r²SCAN+U predicts that Fe2O5P [P4122] has a largest altermagnetic splitting of 0.62 eV, a mean altermagnetic splitting of 0.219 eV and a lead of the best altermagnetic order over the best other of 26.0 meV per magnetic atom.

a test of r²SCAN's magnetic order (no splitting calculated) gives KIrF6 [P42/m] a mean altermagnetic splitting in HSE06 of 0.000 eV.

DFT (r2SCAN) gives AlAu [Pnma] a density of 10.77 g/cm³, an energy above competing phases of 0 meV/atom, a cohesive energy of 3.91 eV/atom and a states at Fermi level of 0.22 per eV per atom. In the lab, AlAu (monoclinic B31, P21/m) shows a density of 10.7 g/cm³.

DFT (r2SCAN) predicts that Nb2Li16ON8 [R-3] has a net moment of 0.00 μB per atom.

r²SCAN+rVV10 gives MnLaSbO [P4/nmm] a net moment of 0.00 μB per atom.

r²SCAN+rVV10, from the Fermi surface predicts that ThCCl [C2/m] has a mean plasma frequency of 3.01 eV.

DFT (r2SCAN) predicts that uranyl bromide (UO2Br2) [Pnma] has a volume of 23.6 Å³ per atom.

DFT (PBE) gives Cd2Pt2Ba [I4/mmm] an energy of formation of -0.57 eV per atom.

hybrid DFT (HSE06) predicts that AgCs2P [Cmcm] has a computed band gap of 1.61 eV.

DFT (r2SCAN) gives VAsO4 [I41md] an energy of formation of -1.89 eV per atom.

DFT (r2SCAN) gives SnAlPt [F-43m] a volume of 19.5 Å³ per atom.

DFT (r2SCAN) predicts that MgPdC2N2 [R-3m] has a net moment of 0.00 μB per atom.

hybrid DFT (HSE06) gives SiONH [P32] an energy of formation of -1.55 eV per atom.

hybrid DFT (HSE06) gives LaCaNaF6 [P3] a computed band gap of 9.56 eV.

r²SCAN+U gives WMn2O5 [I41/amd] a spin polarisation of a current along its best direction of 0.0 %, a largest altermagnetic splitting of 0.00 eV, a mean altermagnetic splitting of 0.000 eV and a lead of the best altermagnetic order over the best other of -0.3 meV per magnetic atom.

DFT (r2SCAN) gives BN [P63/mmc] a volume of 9.3 Å³ per atom. Experimentally, it has a volume of 9.04 Å³/atom (diffraction).

r²SCAN+U gives Mn2CdO3 [Imm2] a density of 5.26 g/cm³.

hybrid DFT (HSE06) predicts that FeCsSe2 [C2/c] has a computed band gap of 2.27 eV.

DFT (r2SCAN) predicts that Th5Si2C [C2/c] has a largest atomic moment of 0.02 μB, a magnetisation of 0.02 T and a size of the spin polarisation at Fermi level of 4 %.

DFT (r2SCAN) gives tetragonal CuSrO2 a largest atomic moment of 0.46 μB, a magnetisation of 0.00 T and a lead of parallel spins over the best other order of -30 meV per magnetic atom.

r²SCAN+U+rVV10 predicts that manganese uranate (MnUO4) [Imma] has a largest atomic moment of 4.09 μB, a magnetisation of 0.76 T and a lead of parallel spins over the best other order of 5 meV per magnetic atom.

DFT (r2SCAN) predicts that Sn3AuPtSb3 [P-1] has a shear modulus of 41 GPa and a Young's modulus of 104 GPa.

r²SCAN+U predicts that lithium nickel oxide (LiNiO2) [C2/m] has a largest atomic moment of 0.97 μB, a magnetisation of 0.00 T and a lead of parallel spins over the best other order of -6 meV per magnetic atom.

DFT (PBE) gives SnBa2S4 [Ama2] a density of 3.96 g/cm³, an energy above competing phases of -17 meV/atom and a cohesive energy of 4.19 eV/atom. Measurements on SnBa2S4 (α, monoclinic, P21/c) find a density of 4.24 g/cm³ (X-ray diffraction).

r²SCAN+D4 predicts that ordered Cl2BrO [C2/m] has a volume of 26.0 Å³ per atom.

hybrid DFT (HSE06) gives BiTe [P-3m1] a computed band gap of 0.00 eV.

DFT (r2SCAN) gives YbSr [Fd-3m] a density of 4.85 g/cm³, a cohesive energy of 1.81 eV/atom and a states at Fermi level of 1.04 per eV per atom.

hybrid DFT (HSE06) gives FeKTe2 [I-4m2] a computed least direct gap of 1.06 eV.

hybrid DFT (HSE06) predicts that LuLiO2 [P63mc] has a net moment of 0.00 μB per atom.

hybrid DFT (HSE06) predicts that Al3BO6 [P-1] has a computed least direct gap of 7.77 eV.

DFT (r2SCAN) predicts that Au2La [P6/mmm] has a bulk modulus of 84 GPa.

hybrid DFT (HSE06) gives diiodine trioxide (I2O3) [Cmcm] a computed least direct gap of 1.90 eV.